DFT results

cubic VCd<sub>3</sub> (Pm-3m, cubic)
functional: MS0
remark: doubtful: the cell isn't fully relaxed
volume: 19 Å³ per atom

Ca3TaO6 (C2/m), +4.5% biaxial strain in the (100) plane
functional: MACE-MPA-0 (machine-learned potential)
volume: 15 Å³ per atom

orthorhombic BiNbO<sub>4</sub> (Cmc2<sub>1</sub>, orthorhombic)
functional: HSE
volume: 14 Å³ per atom
observed: BiNbO4 (P-1): volume = 13.55 Å³/atom (diffraction)

orthorhombic ordered PbS<sub>0.25</sub>Se<sub>0.75</sub> (Cmmm, orthorhombic)
functional: HSE
volume: 29 Å³ per atom

orthorhombic V<sub>6</sub>WFe (Amm2, orthorhombic)
functional: HSE
volume: 13 Å³ per atom

TiP-type HfAs, ε<sub>biax</sub> = +1% in the (0001) plane
functional: DFT-LDA
volume: 19 Å³ per atom

orthorhombic BaScLiSSe<sub>2</sub> (Cmcm, orthorhombic)
functional: GGA-PBEsol
volume: 23 Å³ per atom

orthorhombic PbMgSn<sub>2</sub>S<sub>4</sub> (Cmmm, orthorhombic)
functional: GGA-PBEsol
volume: 23 Å³ per atom

monoclinic ordered YSc<sub>0.5</sub>In<sub>0.5</sub>N<sub>2</sub> (C2/m, monoclinic)
functional: PET-OMat-S+D3(BJ) (machine-learned potential)
volume: 13 Å³ per atom

tetragonal MoNiCuAl (P4mm, tetragonal), ε<sub>biax</sub> = -1% in the (100) plane
functional: PET-OMat-S (machine-learned potential)
volume: 13 Å³ per atom

orthorhombic LaAuO<sub>2</sub> (Pnnm, orthorhombic), ε<sub>biax</sub> = +1.5% in the (010) plane
functional: GGA-PBEsol
volume: 17 Å³ per atom

monoclinic K<sub>2</sub>Se<sub>5</sub> (C2/m, monoclinic)
functional: MACE-MPA-0 (machine-learned potential)
volume: 31 Å³ per atom

D1a TiCu<sub>4</sub>, ε<sub>biax</sub> = +3% in the (001) plane
functional: GGA-PBEsol
volume: 12 Å³ per atom

triclinic ZnGa<sub>2</sub>S<sub>2</sub>TeSe (P1, triclinic), +0.8% strain applied along the [001] axis
functional: HSE
volume: 24 Å³ per atom

monoclinic Mg<sub>2</sub>CdBr<sub>6</sub> (C2/m, monoclinic)
functional: HSE06+D3
volume: 28 Å³ per atom

orthorhombic Mg<sub>2</sub>In<sub>4</sub>AlZnSn<sub>4</sub> (I222, orthorhombic), ε<sub>biax</sub> = -0.5% in the (010) plane
functional: GGA-PBEsol
volume: 24 Å³ per atom

rhombohedral Ga<sub>7</sub>N<sub>3</sub>As<sub>4</sub> (R3m, rhombohedral), under an applied pressure of 16 GPa
functional: r²SCAN
volume: 15 Å³ per atom

fluorite-type SiO<sub>2</sub> (Fm-3m, cubic)
functional: MACE-MPA-0 (machine-learned potential)
volume: 8 Å³ per atom
observed: SiO2 (P3221): volume = 13.03 Å³/atom (diffraction)

BaSnAs (P21/m)
functional: r²SCAN
volume: 33 Å³ per atom

trigonal NaInHfF<sub>6</sub> (P312, trigonal), ε<sub>biax</sub> = +2% in the (10-10) plane
functional: BLYP
volume: 20 Å³ per atom

B-type Sc<sub>2</sub>O<sub>3</sub> (C2/m, monoclinic)
functional: r²SCAN
volume: 11 Å³ per atom
observed: Sc2O3 (Ia-3): volume = 11.92 Å³/atom (diffraction)

Hf3ZrO8 (P-4m2), -2% biaxial strain in the (110) plane
functional: MACE-MPA-0 (machine-learned potential)
volume: 11 Å³ per atom

rhombohedral CoPd<sub>2</sub>PtTe<sub>6</sub> (R-3, rhombohedral), under an applied pressure of 0.5 GPa
functional: r²SCAN
volume: 23 Å³ per atom

tetragonal FePtPdMn (I-4m2, tetragonal)
functional: GGA-PBEsol
remark: not the ground state
volume: 14 Å³ per atom